Calculated properties

BaCdTl (Pnma, no. 62) | r²SCAN | atomic volume 33.1 Å3/atom
Nb₂FeB₂ (Pbam, no. 55) | r²SCAN | atomic volume 11.5 Å3/atom
Ta2RuPdSn2 (I-42d) | GGA-PBE | atomic volume 20.1 Å3/atom
ZnGeF₆ (R3̄, no. 148) | r²SCAN | atomic volume 11.8 Å3/atom
HoOsBeB (P2₁2₁2₁, no. 19) | GGA-PBE | atomic volume 13.2 Å3/atom
Lu₂YFe₃Al₃ (R3̄m, no. 166) | r²SCAN | atomic volume 17.7 Å3/atom
MnTi₄N₅ (R3̄m, no. 166) | r²SCAN | atomic volume 9.7 Å3/atom
SrSiF₆ (P4/mnc, no. 128) | GGA-PBE | atomic volume 17.4 Å3/atom
BeZnB₄C₄ (Pm, no. 6) | r²SCAN | atomic volume 8.8 Å3/atom
La₂CoAgSb₄ (P4/nmm, no. 129) | r²SCAN | atomic volume 25.8 Å3/atom
PrMnCo₄ (F4̄3m, no. 216) | r²SCAN | atomic volume 14.7 Å3/atom
Ba₂FeTiO₆ (R3̄m, no. 166) | r2SCAN+U | atomic volume 13.4 Å3/atom
Li₄IrN₂ (Immm, no. 71) | r²SCAN | atomic volume 12.8 Å3/atom
LaCrOSe₂ (C2/m, no. 12) | r²SCAN | atomic volume 19.2 Å3/atom
NaGeB3 (Amm2) | r²SCAN | atomic volume 12.5 Å3/atom
MgZrCo₄ (F4̄3m, no. 216) | GGA-PBE | atomic volume 13.4 Å3/atom
BaCuO₂ (Cmcm, no. 63) | r²SCAN | atomic volume 16.5 Å3/atom
GeO₂ (R3, no. 146) | HSE | atomic volume 18.1 Å3/atom; vs experiment: GeO2 (P42/mnm): volume = 9.21 Å³/atom (diffraction)
HfTiN₂Cl₂ (P2₁/m, no. 11) | r2SCAN+rVV10 | atomic volume 18.0 Å3/atom
Lu5Nb3Ir6B4 (Pmmm) | r²SCAN | atomic volume 15.2 Å3/atom
Au₃O₂(CO₃) (C2/m, no. 12) | r2SCAN+rVV10 | atomic volume 14.3 Å3/atom
LaBeAl (P-6m2) | r²SCAN | atomic volume 22.8 Å3/atom
Pb6Mg2Ge11O30 (P3) | r2SCAN+rVV10 | atomic volume 12.8 Å3/atom
Rb₂AgTaS₄ (Fddd, no. 70) | HSEsol | atomic volume 29.4 Å3/atom; vs experiment: volume = 29.64 Å³/atom (diffraction)